crystal, symmetry, system, method, remark, volume [Å³ per atom], experimental value
calcite CaCO3, R-3c, P = 2 GPa, MACE-MPA-0 (machine-learned potential), -, 12.3, CaCO3 (R-3c) at ambient pressure: volume 12.27 Å³/atom (diffraction)
trigonal PtSSe, P3m1, "P3m1 ordered phase, 25% dissimilar pairs", MACE-MPA-0+D3(BJ) (machine-learned potential), -, 20.4, -
Cd2SSe, P-4m2, -2.4% biaxial strain in the (001) plane, Stillinger-Weber (force field), -, 25.4, -
orthorhombic TiHfPb2O6, Amm2, -, DFT-PBEsol, -, 13.2, -
monoclinic SnCuAg2, P2_1/m, -, DFT-r2SCAN, -, 17.3, -
rhombohedral VKSe2, R3m, -, DFT-PBE, -, 24.5, -
α-GaPO4, P3121, -, SevenNet-l3i5 (machine-learned potential), -, 13.6, "volume 12.74 Å³/atom (293 K, diffraction)"
Ga, C2/c, -, DFT-PBEsol, -, 18.2, "volume 18.54 Å³/atom (248 K, diffraction)"
Li2FeS2O8, P21/c, -, PBE+U, -, 12.3, -
monoclinic In3Sb3SeTe8, Cm, "biaxial ε∥ = +1.6%, (001) plane", PET-OMat-S+D3(BJ) (machine-learned potential), -, 30.2, -
cubic Ag3LiCl4, P-43m, -, PBEsol+U, -, 24.1, -
vysotskite (PdS), P42/m, -, MACE-MPA-0 (machine-learned potential), -, 18.0, volume 17.08 Å³/atom (diffraction)
monoclinic NbZrSi4, P2/c, -, DFT-PBEsol, -, 15.2, -
rhombohedral Bi, R-3m, -, PBE+D3(BJ), -, 34.5, "volume 35.07 Å³/atom (78 K, diffraction)"
rhombohedral GaInO3, R32, "biaxial ε∥ = +3%, (10-10) plane", PET-OMAD-S (machine-learned potential), -, 11.6, unstrained GaInO3 (P63/mmc): volume 11.42 Å³/atom (diffraction)
Ti2NbMoSi8, Pmm2, -, DFT-PBE, -, 14.5, -
SnGeC14, P-4m2, +0.5% biaxial strain in the (001) plane, RPBE+D3, -, 7.8, -
tetragonal SiZrN2, P4/mmm, -, DFT-r2SCAN, -, 11.4, -
Sc5AlN6, C2/m, -, DFT-PBE, -, 11.1, -
hexagonal AuCs3Te, P6_3/mmc, -, PET-OMat-S (machine-learned potential), -, 67.5, -
orthorhombic Ge2SiC, Pmm2, P = 7.5 GPa, GFN1-xTB (tight binding), -, 16.8, -
monoclinic MoW7, C2/m, -, PET-OMAD-S (machine-learned potential), -, 15.7, -
LaMnO3, Pnma, +1.6% biaxial strain in the (001) plane, DFT-PBEsol, -, 11.9, "unstrained LaMnO3 (Pnma): volume 12.24 Å³/atom (298 K, diffraction)"
tetragonal Ti2CO2, I-4m2, -, DFT-PBE, doubtful: it relaxed to a cell whose proportions differ from the given one's by over 8%, 14.0, -